DFT results

At the DFT-PBEsol level, Sr2PBr (#166) shows a directionally averaged hole effective mass (harmonic mean) of 0.673 m_0, a G_VRH of 20.42 GPa, an isotropic Young's modulus in the Voigt–Reuss–Hill (VRH) scheme of 50.79 GPa, an elastic stiffness constant C11 of 67.60 GPa and an elastic stiffness constant C12 of 19.61 GPa.
According to PET-OMAD-S (machine-learned potential), In2PN (#160) has a mean atomic volume of 20.2 A^3/atom.
In the lab, unstrained GaP (F-43m) shows a density of 4.13 g/cm³ (theoretical density). At the DFT-PBEsol level, zinc-blende gallium(III) phosphide (#216) (+0.8% equibiaxial strain in (001)) shows a density of 4.128 g/cm3, an average distance from each atom to its closest neighbor of 2.361 Å, a minimum first-shell coordination distance d_min of Ga of 2.361 Å, a distance from gallium to the furthest atom in its first coordination sphere of 2.361 Å and a strain perpendicular to the (001) plane of -0.756 %.
According to DFT (LDA), AgBiTe2 (R-3m) has a near-Fermi-level density of states (DOS, window half-width ≈ 0.2 eV) of 0.215 states/eV per atom and an avg. Fermi velocity v_F of 5.577 10⁵ m/s.
At the DFT (LDA) level, SrCa (#123) shows a v_t (polycrystal) of 1.728 km/s and a Θ_D (elastic) of 164.1 K.
According to DFT-PBE, ZrVC2 (#160) (in the unit cell of ZrSiC2) has a near-Fermi-level density of states (DOS, window half-width ≈ 0.2 eV) of 0.592 states/eV per atom and an avg. Fermi velocity v_F of 2.772 10⁵ m/s.
At the PBEsol on HSE06 bands + SOC level, MgZnO2 (#160) shows a μ_n (directional avg., T = 300 K) of 197.6 cm² V⁻¹ s⁻¹, an ab-plane electron mobility μ_e at room temperature of 196.8 cm² V⁻¹ s⁻¹, a 300 K electron mobility along the crystallographic c-axis of 199.1 cm² V⁻¹ s⁻¹, an average electron mobility in the strained plane at room temperature of 196.8 cm² V⁻¹ s⁻¹ and an out-of-plane electron mobility at room temperature under in-plane strain of 199.1 cm² V⁻¹ s⁻¹.
According to PET-OMAD-S (machine-learned potential), Cu3TaTe4 (copper tantalum telluride) (#215) (remark: without LO-TO splitting) has a top zone-centre optical mode of 220 1/cm.
In experiments on unstrained InP (F-43m), the volume is 25.27 Å³/atom (diffraction). According to DFT (LDA), zinc-blende InP (F-43m) (+2% biaxial strain in the (111) plane) has a mean atomic volume of 25.6 A^3/atom.
Experimentally, unstrained Na (Im-3m) has a resistivity of 4.88 μΩ cm (298 K). According to DFT-PBEsol, bcc sodium ((110)-plane biaxial strain: +1%, cell clamped out of plane) has an electron-phonon resistivity at 300 K of 3.9 micro-ohm cm.
At the DFT-PBE level, tetragonal platinum monosulfide (+0.5% [001] uniaxial strain) shows a ΔE vs. the undeformed cell of 0.256 meV per atom and a stress along the uniaxial loading direction (positive for tension) of 0.867 GPa.
At the DFT-r2SCAN level, SnGeO4 (#65) shows a mean atomic volume of 10.7 A^3/atom.
In the lab, ZnBr2 (I41/acd) shows a volume of 29.42 Å³/atom (diffraction). At the r2SCAN+D3(BJ) level, ZnBr2 (zinc dibromide) (#166) shows a mean atomic volume of 24.9 A^3/atom.
At the AM05 level, AlBN2 (P3m1) (+2.4% biaxial strain in the (10-10) plane, other dimensions held) shows a ΔE vs. the undeformed cell of 18.42 meV per atom and an average in-plane stress (σ_xx + σ_yy)/2 (tensile > 0) of 14.08 GPa.
According to DFT-PBEsol, InAl2P2As (#119) has a directionally averaged hole effective mass (harmonic mean) of 0.245 m_0, a G_VRH of 38.80 GPa, an isotropic Young's modulus in the Voigt–Reuss–Hill (VRH) scheme of 99.30 GPa, an elastic stiffness constant C11 of 135.7 GPa and an elastic stiffness constant C12 of 33.14 GPa.
According to DFT-PBEsol, BeHfSi (#194) has a K_0 of 155 GPa.